* Cr4ZnSnC2 (chromium zinc tin carbide) in P-6m2: LDA (remark: doubtful: it includes the strain energy of another functional's geometry) enthalpy of formation 0.01 eV per atom
* Rb2FBr in P4/mbm, at 8 GPa: LDA+SOC theoretical E_gap 4.18 eV
* Pt-Ni-Ag-Cu compound Pt2NiAg2Cu7 in Pmm2: EAM (force field) Voigt–Reuss–Hill shear modulus 37.11 GPa, VRH Young's modulus 101.0 GPa, polycrystalline Poisson's ratio ν (Hill average) 0.361, polycrystalline longitudinal elastic wave velocity v_l 3.783 km s⁻¹, isotropic aggregate V_S 1.766 km s⁻¹, θ_D from elastic constants 252.4 K
* common salt (NaCl) in P6_3/mmc: optB88-vdW (remark: doubtful: it includes the strain energy of another functional's geometry) enthalpy of formation -2.01 eV per atom [observed: NaCl (Fm-3m): formation enthalpy -411 kJ/mol (298 K, thermochemical table)]
* BST 50/50 (BaSrTi2O6) in P4mm: PBE+U theoretical minimum direct energy gap 2.791 eV [observed: BaSrTi2O6 (alloy, Pm-3m): smallest direct gap 3.96 eV (film, optical transmittance)]
* Ge2SeTe in P4/mmm, at 1 GPa: LAK cell volume per atom 25.7 A^3/atom
* Zr2InS3 in P-3m1, +1.6% biaxial strain in the (10-10) plane, other dimensions held: PBE DOS near E_F (about ±0.2 eV) 0.489 states/eV per atom, E_strain 3.187 meV atom⁻¹, average in-plane stress (σ_xx + σ_yy)/2 (tensile > 0) 1.396 GPa
* Na6ZnSb2 (sodium zinc antimonide) in C2/m: PBEsol DOS near E_F (about ±0.2 eV) 0.241 states/eV per atom
* Ca2N in R-3m: LDA DOS near E_F (about ±0.2 eV) 0.290 states/eV per atom, Fermi-surface average of v_F 4.700 10⁵ m/s
* Li2FeP2Se6 in P312: PBEsol cell volume per atom 20.8 A^3/atom
* La3Y3TaNbSe14 in P1: PBE (remark: doubtful) CBM effective mass 1.22 mₑ
* CdSnSb2 in I-42d, -1.5% biaxial strain in the (001) plane: r2SCAN cell volume per atom 34.6 A^3/atom
* Ni4Al2BiSb (nickel aluminum bismuth antimonide) in Pm, +1% uniaxial strain along [001], other dimensions held: AM05 DOS near E_F (about ±0.2 eV) 0.492 states/eV per atom, E_strain 0.676 meV atom⁻¹, uniaxial stress (tension positive) 1.430 GPa
* rhombohedral tetraaluminium tricarbide in R-3m, +3% biaxial strain in the (0001) plane: LDA (remark: doubtful) CBM effective mass 0.32 mₑ
* Sc2In2AlN5 (scandium indium aluminum nitride) in I4mm, +0.8% uniaxial strain along [001]: PET-OMat-S (machine-learned potential) E_strain 0.391 meV atom⁻¹, uniaxial stress (tension positive) 1.350 GPa
* CuRu2P2I2 in F-43m: MACE-MPA-0 (machine-learned potential) Voigt–Reuss–Hill shear modulus 7.21 GPa, VRH Young's modulus 20.75 GPa, C11 58.87 GPa, C12 55.17 GPa, C44 16.23 GPa
* Li-Ga compound LiGa in Fd-3m: AM05 (remark: doubtful) DOS near E_F (about ±0.2 eV) 0.130 states/eV per atom
* Ti5Ge3 (titanium germanide) in P6_3/mcm, -2% uniaxial strain along [1-100]: PBEsol cell volume per atom 15.5 A^3/atom [observed: unstrained Ti5Ge3 (P63/mcm): volume 16.06 Å³/atom (diffraction)]
* HgBe5Te6 in Cm: PET-MAD-S 1.6 (machine-learned potential) bulk modulus B 53 GPa
* Hf3Ni2Si3 in Cmcm, +1.5% biaxial strain in the (001) plane: optB88-vdW theoretical E_gap 0.00 eV
* NaCd in Pmmn: revPBE DOS near E_F (about ±0.2 eV) 0.389 states/eV per atom
* Nb3VCN3 in Pmm2, +2% uniaxial strain along [010], other dimensions held: r2SCAN theoretical E_gap 0.00 eV
* Mn-Fe-Co-Ni compound MnFe2CoNi8 in Pmm2, -2.4% uniaxial strain along [010]: PBE unit-cell edge length a 3.570 Å, unit cell dimension b 3.486 Å, cell parameter along the c axis 10.73 Å, volumetric mass density 8.640 g/cm³, average nearest-neighbor distance 2.480 Å, shortest Co–X distance (X in the first shell) 2.471 Å
* Ba2ZrTiO6 (barium zirconium titanium oxide) in P4/mmm, +2% biaxial strain in the (100) plane: LDA CBM effective mass 0.60 mₑ